First-principles data

Calculations on Pd₄Se (P4̄2₁c) (biaxially strained by +0.5% in the (001) plane) with LDA (VWN) yield a DOS within ~0.2 eV of EF of 0.482 states/eV per atom.
Calculations on Sn₆SSe₃Te₂ (C2/m) with PET-MAD-S 1.6 (machine-learned potential) yield a mean atomic volume of 28.7 Å³/atom.
Calculations on Zr₄CN₃ (Cmmm) (biaxially strained by +0.75% in the (001) plane) with MACE-MPA-0 (machine-learned potential) yield a mean atomic volume of 12.5 Å³/atom.
Calculations on an atomically thin sheet of SnS with LDA (remark: doubtful) yield a conduction-band effective mass of 1.03 m_0.
With r2SCAN, we obtain for GaAlAsSb (P3m1) a min. optical phonon freq. at Γ (imag. as negative) of 64.66 cm-1.
Calculations on ordered In₀.₅Al₀.₅Sb (P4̄m2) (biaxially strained by -1% in the (110) plane) with PBE yield a computed minimum vertical band gap of 0.564 eV.
Calculations on BeIBr (Ima2) with PBE+D3(BJ) yield a mean atomic volume of 30.4 Å³/atom.
With PBEsol+D3(BJ), we obtain for BiSbSe₃ (C2) a mean atomic volume of 25.0 Å³/atom.
With PBE+D3(BJ), we obtain for Li₃Ag (Fm3̄m) a mean atomic volume of 15.2 Å³/atom.
Calculations on MoZn₃ (Pm3̄m) with PET-OMat-S (machine-learned potential) yield a mean atomic volume of 14.5 Å³/atom.
When Fe3Pd (Pm-3m) at ambient pressure is measured, the volume is 13.91 Å³/atom (diffraction). Calculations on L12 Fe₃Pd (under 3 GPa pressure, Pm-3m starting geometry) with MEAM (force field) yield a mean atomic volume of 12.5 Å³/atom.
Calculations on Ni₃V₄O₆F₆ (C2) with r2SCAN yield a computed Eg sampled on the k-grid (possibly larger than the full-zone gap, set to 0 when less than 0.1 eV) of 0.36 eV.